First-principles data

Within HSE06, ordered In0.5Ga0.5BAs2 (P1, no. 1) is found to have a theoretical smallest direct gap of 0.921 eV. Within r²SCAN, C1 N2 Nb2 V1 (P-3m1, no. 164) (remark: doubtful: a missing or small moment may come from starting with too little spin, or none) is found to have an average volume per atom of 10.2 Å³ per atom. Within PBEsol, Co16 Fe1 Ni1 (C2/m, no. 12) is found to have an average volume per atom of 10.5 Å³ per atom. Within r²SCAN-L, Sr2CaO2I2 (C2/m) is found to have a hole conductivity effective mass (directional harmonic mean) of 1.453 m_e. Within r²SCAN, As1 Bi3 Se2 Te4 (Imm2, no. 44) is found to have an average volume per atom of 30.5 Å³ per atom. Within HSE06, cubic NaTaO3 (Pm-3m, no. 221) (remark: doubtful) is found to have an average electron effective mass of 0.41 m_e. β-AgGaO2 was studied in LDA (remark: doubtful: the gap is so narrow that the bands may be inverted), where its hole conductivity effective mass (directional harmonic mean) equals 4.375 m_e. Within DD-RSH-CAM, Ag1 C2 K1 N2 (R-3m, no. 166) (-2% uniaxial strain along [1-100]) is found to have a theoretical bandgap energy of 7.08 eV. Within PBEsol, N4 Sn1 Ti1 V1 (Cmc21, no. 36) is found to have a near-Fermi-level density of states (DOS, window half-width ≈ 0.4 eV) of 0.316 states/eV per atom. Within PBEsol, Ir4 Mg2 Si4 Sr1 (I-42m, no. 121) is found to have a formation energy per atom of -0.73 eV/atom. Within HSEsol, Bi-IV (-1% uniaxial strain along [010]) is found to have an average volume per atom of 30.4 Å³ per atom. Measurements on unstrained Bi (R-3m) find a volume of 35.38 Å³/atom (diffraction). Within SCAN+rVV10, Co3 Ni2 (R-3m, no. 166) is found to have a magnetic moment of 1.39 μB per atom. In the lab, Co0.6Ni0.4 (alloy, Fm-3m) shows a saturation moment per atom of 1.33 μB. Within r²SCAN, CuTa2O6 (P42/mnm) is found to have an average volume per atom of 11.4 Å³ per atom. ordered TiI2.5Br0.5 (Amm2, no. 38) (+3% biaxial strain in the (001) plane) was studied in PBEsol+DMFT, where its theoretical bandgap energy equals 0.00 eV. Within rVV10, C3H5N3O8 (Cmc21, no. 36) is found to have an average volume per atom of 10.0 Å³ per atom. Experiment gives it a volume of 10.48 Å³/atom (293 K, diffraction). Within r²SCAN, Si4CSn3 (Cm) (at 0.5 GPa) is found to have a lattice parameter a of 12.83 Å, a length of lattice vector b of 3.929 Å, a c lattice constant of 6.952 Å, a calculated density of 4.610 g cm⁻³, an average nearest-neighbour interatomic distance of 2.244 Å and a shortest C–neighbor distance in the first coordination shell of 1.902 Å. Ta3 W5 (R32, no. 155) was studied in HSE06, where its theoretical bandgap energy equals 0.00 eV. Fe5 Ga1 In2 (P4/mmm, no. 123) (at 5 GPa) was studied in PBEsol, where its average volume per atom equals 13.1 Å³ per atom. Within HSE06, BaMnAs2O8 (C2/m) is found to have a formation energy per atom of -1.78 eV/atom. Within r²SCAN0, Cu2 Ge1 S1 Se2 (Cmc21, no. 36) (+2.25% shear strain between [100] and [010]) is found to have a theoretical bandgap energy of 1.97 eV. C4 Mo1 Ti3 (R-3m, no. 166) was studied in vdW-DF-cx, where its near-Fermi-level density of states (DOS, window half-width ≈ 0.2 eV) equals 0.297 states/eV per atom. Within PET-MAD-S 1.6 (machine-learned potential), Ge3 P1 Ta4 (R-3m, no. 166) is found to have a G_H of 47.80 GPa, a Young's modulus (Voigt–Reuss–Hill average) of 129.3 GPa, an elastic modulus C11 of 219.1 GPa, an elastic modulus C12 of 100.8 GPa, an elastic modulus C13 of 132.0 GPa and an elastic modulus C33 of 157.8 GPa. Bi1 Br6 In1 Na2 (R3, no. 146) was studied in MACE-MPA-0 (machine-learned potential), where its lowest optical-branch frequency at the BZ center (negative for an imaginary mode) equals 37.65 1/cm. Within r²SCAN, BaIr (Cmcm) (remark: doubtful) is found to have a formation energy per atom of -0.31 eV/atom.